- YCu4Al2 [I4/mmm], -3.6% (001) biaxial strain, out-of-plane dimension fixed: PET-MAD-S 1.6 (machine-learned potential) strain energy per atom 38.64 meV/atom, mean biaxial stress (tension positive) -12.80 GPa
- Hf4Nb3C6 [R-3m]: PET-OMAD-S (machine-learned potential) atomic volume 13.6 Å3/atom
- K2Mg2SbBi [I-4m2]: r2SCAN meta-GGA atomic volume 32.7 Å3/atom
- Ne [Fm-3m]: rVV10 effective mass of electrons 0.77 m_0 [expt.: Ne (solid, Fm-3m): electron mass 0.5 m_e (from Wannier series of methyl iodide impurity, impurity absorption spectra)]
- C14H14Cl2N2O4Pt [C2/c]: rVV10 atomic volume 10.7 Å3/atom [expt.: volume 10.99 Å³/atom (150 K, diffraction)]
- PbSnMg2Se4 [R3m]: SG4 (remark: doubtful: the gap is so narrow that the bands may be inverted) effective mass of electrons 0.26 m_0
- TaWS5 [C2/c]: DFT-LDA D(E) averaged from about 0.4 eV below to about 0.4 eV above EF 0.552 states/eV per atom
- ordered In0.2Ga0.8N [Cm]: r2SCAN+rVV10 harmonic average of the effective mass of holes over crystal directions 0.347 m_0
- xenon difluoride (XeF2) [I4/mmm], -1.5% uniaxial strain parallel to [001]: mBEEF harmonic average of the effective mass of holes over crystal directions 1.996 m_0
- cesium hydrosulfide (CsHS) [P21/m]: HSE06 hybrid DFT effective mass of electrons 0.39 m_0
- TaCu [R-3m]: AM05 D(E) averaged from about 0.2 eV below to about 0.2 eV above EF 0.762 states/eV per atom, average electron speed at the Fermi level 5.396 10⁵ m/s
- ZrCo5 [P6/mmm]: DFT-LDA (remark: doubtful: it includes the strain energy of another functional's geometry) ΔE relative to F-43m 18.72 meV/atom
- SrMnZnP [P4/nmm]: EV93 magnetic moment per atom 0.41 μB per atom
- ordered CdS0.8Te0.2 [I-4]: HSE06 hybrid DFT enthalpy of formation -0.69 eV per atom
- Pd3Pt3Ge8 [P2/m], P2/m ordering, 0% unlike pairs: DFT (PBEsol) D(E) averaged from about 0.4 eV below to about 0.4 eV above EF 0.352 states/eV per atom, energy per atom referenced to the P2/m-ordered phase with 100% unlike pairs 4.811 meV/atom
- hanawaltite (Hg7O3Cl2), +2% (001) biaxial strain, out-of-plane dimension fixed: CHGNet 0.3.0 (machine-learned potential) (remark: without LO-TO splitting) highest phonon wavenumber at q = 0 (without LO–TO splitting) 447 1/cm
- TaSn3S6Se2 [Pm]: rev-vdW-DF2 ρ 5.213 g/cm³, average nearest-neighbor distance 2.552 angstrom, lattice constant a 6.520 angstrom, b-axis length 3.671 angstrom, c lattice constant 11.81 angstrom, β (conventional cell) 90.28 °
- orthorhombic AgCNS [Pnnm], -1% uniaxial strain parallel to [001]: r2SCAN meta-GGA lattice constant a 6.962 angstrom, b-axis length 11.27 angstrom, c lattice constant 4.066 angstrom, ρ 3.454 g/cm³, average nearest-neighbor distance 1.541 angstrom, smallest first-neighbour distance of carbon 1.173 angstrom [expt.: AgCNS (Pnnm): a = 7.043, b = 11.219, c = 4.083 Å (diffraction, on the paper's own axes); unstrained AgCNS (C2/c): density 3.746 g/cm³]
- PtPdAgGa [P4mm]: DFT-LDA enthalpy of formation -0.44 eV per atom
- ordered MnSe0.5Te0.5 [P3m1], constrained to the Cd2SeTe lattice: GW (G₀W₀@r2SCAN) calculated band gap 1.25 eV [expt.: MnSe0.5Te0.5 (alloy, P63mc): band gap 2.7 eV (film, UV-visible optical transmission)]
- V2Pb [I4/mmm], constrained to the V2Sn lattice: DFT-LDA D(E) averaged from about 0.2 eV below to about 0.2 eV above EF 0.687 states/eV per atom, average electron speed at the Fermi level 2.897 10⁵ m/s
- Hf3B2 [P4/mbm]: LAK (remark: doubtful: it includes the strain energy of another functional's geometry) enthalpy of formation -0.42 eV per atom
- NaBiS2 [I41/amd]: r2SCAN+rVV10 atomic volume 22.9 Å3/atom
- Cu2InBSe4 [Ama2]: PET-OMat-S (machine-learned potential) polycrystalline transverse sound velocity 2.123 km/s, ΘD (elastic) 256.1 K
- CsKNa2Mg4As4 [I4mm]: PET-OMAD-S (machine-learned potential) enthalpy of formation -0.63 eV per atom
- InWN3 [Pmc21], constrained to the YWN3 lattice: RS-DDH energy at which optical absorption first reaches 10 per micrometre 2.223 eV, optical reflectance for 589 nm light 37.39 %, n at 589 nm 4.112, extinction coefficient κ (λ = 589 nm) 0.371, n at 193 nm 2.266, extinction coefficient κ (λ = 193 nm) 1.831
- Mg2HfTiIr2Zn2 [P-4m2]: DFT (PBEsol) atomic volume 15.6 Å3/atom
- MnCo2Fe9 [P4/mmm]: HSE03 (remark: doubtful: the cell isn't fully relaxed) D(E) averaged from about 0.4 eV below to about 0.4 eV above EF 0.518 states/eV per atom, degree of spin polarisation around EF -52.09 %, largest local spin magnetic moment μ_spin 3.732 μB
- Fr2CuCl5 [P4/mmm], +1.5% (001) biaxial strain, out-of-plane dimension fixed: r2SCAN meta-GGA (remark: doubtful: the k-mesh, or the interpolation on it, may be too coarse) largest local spin magnetic moment μ_spin 0.538 μB
- La2CuP2O [C2/m]: SOGGA (remark: doubtful: it includes the strain energy of another functional's geometry) enthalpy of formation -1.75 eV per atom
- Tb2O2Te [I4/mmm]: r2SCAN meta-GGA largest local spin magnetic moment μ_spin 5.809 μB
- C20H16Cl4Cu4N4 [P-1]: HSE06+D3(BJ) (remark: without LO-TO splitting) highest phonon wavenumber at q = 0 (without LO–TO splitting) 3244 1/cm